DFT results

[LDA] tetragonal Hg3S2Se [I-4m2, No. 119], cell parameters taken from Cd3S2Se: computed band gap = 0.0 eV
[r²SCAN+D3(BJ)] Hf3SSe5 [R3], +1% biaxial strain in the (0001) plane, other dimensions held (remark: doubtful): harmonic average of the effective mass of holes over crystal directions = 0.626 m0
[PET-OMAD-S (machine-learned potential)] Nb2C [Fd-3m] (remark: doubtful: the cell is unstable against strain in DFT): stiffness matrix element C11 = 152.9 GPa, stiffness matrix element C12 = 192.1 GPa, stiffness matrix element C44 = 71.13 GPa
[PBEsol] NbTi3Si4 [Pmmm], -1.2% biaxial strain in the (001) plane: maximum distance from Si to its first-shell neighbors = 2.890 angstrom, ε_⊥ (normal to the (001) plane) = 1.190 %
[rev-vdW-DF2] tetragonal ordered Cd0.5Zn0.5Se [P-4m2, No. 115]: mean atomic volume = 26 Å^3/atom
[PBE] rhombohedral barium lead fluoride (BaPbF4) [R-3m, No. 166], cell parameters taken from SrPbF4 (remark: without LO-TO splitting): highest Γ-point phonon frequency = 321 cm-1
[MACE-MPA-0 (machine-learned potential)] Sc3Ga2N5 [C2/m] (remark: without LO-TO splitting): highest Γ-point phonon frequency = 591 cm-1
[LDA] tetragonal Cd4CBr4 [I4/mmm, No. 139] (remark: doubtful: it includes the strain energy of another functional's geometry): heat of formation = -0.2 eV atom⁻¹
[LDA] trigonal ScGe2SbTe5 [P3m1, No. 156]: harmonic average of the effective mass of holes over crystal directions = 0.162 m0
[rev-vdW-DF2] WMoS2Se2 [Pm], +2% biaxial strain in the (001) plane, other dimensions held: harmonic average of the effective mass of holes over crystal directions = 0.718 m0
[PBE] polar orthorhombic hafnia [Pca2_1, No. 29], (001) plane strained biaxially by -2%: computed band gap = 4.4 eV [experimental value: HfO2 (phase not stated): band gap = 6.0 eV (gate oxide)]
[PBE] FeB-type TiSi [Pnma], at 2 GPa: cell parameter a = 6.494 angstrom, b = 3.634 angstrom, c lattice constant = 4.986 angstrom, density = 4.287 g/cc, mean nearest-neighbour (NN) spacing = 2.477 angstrom, minimum distance from Si to its nearest neighbors = 2.396 angstrom [experimental value: TiSi (Pnma): a = 6.55, b = 3.64, c = 4.99 Å (published cell of synthetic TiSi, on the paper's own axes); TiSi (orthorhombic, Pnma) at ambient pressure: density = 4.34 g/cm³ (printed as specific gravity)]
[PBE+D3(BJ)] trigonal ordered InSe0.75S0.25 [P3m1, No. 156], (0001) plane strained biaxially by -1%: mean atomic volume = 28 Å^3/atom
[LDA] trigonal V2S2SeTe [P3m1, No. 156], cell parameters taken from Sn2S2SeTe: total magnetic moment per atom = 0.4 μ_B/atom
[Stillinger-Weber (force field)] zinc-blende cadmium telluride [F-43m, No. 216], (001) plane strained biaxially by -3%: mean atomic volume = 33 Å^3/atom [experimental value: unstrained CdTe (F-43m): volume = 34.01 Å³/atom (diffraction)]
[LAK] MoPt2-type Pt2V [Immm, No. 71], (100) plane strained biaxially by +2.4%: density of states within about 0.2 eV of the Fermi energy = 0.631 states/eV per atom, mean carrier speed at the Fermi energy = 5.192 10⁵ m/s
[PBE] tetragonal barium titanium tin oxide (Ba3Ti2SnO9) [P4/mmm, No. 123], +2.4% (100) biaxial strain, out-of-plane dimension fixed: mean nearest-neighbour (NN) spacing = 2.209 angstrom, minimum distance from Ba to its nearest neighbors = 2.873 angstrom, maximum distance from Ba to its first-shell neighbors = 3.025 angstrom
[GFN1-xTB (tight binding)] monoclinic ordered In0.75Al0.25N [Pm, No. 6]: mean atomic volume = 16 Å^3/atom
[HSE06@PBE] HfZrO4 [P4/mmm], at 4 GPa: computed smallest direct gap = 5.268 eV
[PBE] Mg8Ni4C [Fd-3m]: total magnetic moment per atom = 0.0 μ_B/atom
[r²SCAN+D3(BJ)-ATM] hexagonal aluminum monosulfide [P6_3mc, No. 186], cell parameters taken from GaS: harmonic average of the effective mass of holes over crystal directions = 0.650 m0
[SCAN] L10 CuNi: mean carrier speed at the Fermi energy = 3.255 10⁵ m/s
[LDA] monoclinic Sc4N3F3 [C2, No. 5]: mean atomic volume = 12 Å^3/atom
[LDA] hexagonal tungsten tin sulfide (WSnS4) [P-6m2, No. 187], cell parameters taken from WSnSe4: computed band gap = 0.0 eV
[PBEsol] cubic LiCaSn2 intermetallic [F-43m, No. 216]: density of states within about 0.2 eV of the Fermi energy = 0.460 states/eV per atom, mean carrier speed at the Fermi energy = 5.628 10⁵ m/s
[PBE] tetragonal potassium tetrafluoroaurate [I4/mcm, No. 140]: heat of formation = -1.8 eV atom⁻¹
[r2SCAN] Au4NCl [I-4m2], at 4 GPa: density of states within about 0.2 eV of the Fermi energy = 0.174 states/eV per atom
[PBEsol] sapphire (aluminum oxide): heat of formation = -3.1 eV atom⁻¹ [experimental value: formation enthalpy = -1675.7 kJ/mol (α)]
[r²SCAN+D3(BJ)-ATM] tetragonal TiZrCaSrO6 [P-42c, No. 112], uniaxially strained by +2% along [001], zero transverse strain: computed smallest direct gap = 3.160 eV
[LDA] Mo4SSe7 [P3m1]: computed smallest direct gap = 0.919 eV
[PBE+D3] monoclinic Zn2GeSiN4 [P2_1, No. 4], uniaxially strained by -3% along [100], zero transverse strain: computed band gap = 2.7 eV
[EAM (force field)] Ni5Cu3Al4 [P3m1], at 20 GPa: mean atomic volume = 11 Å^3/atom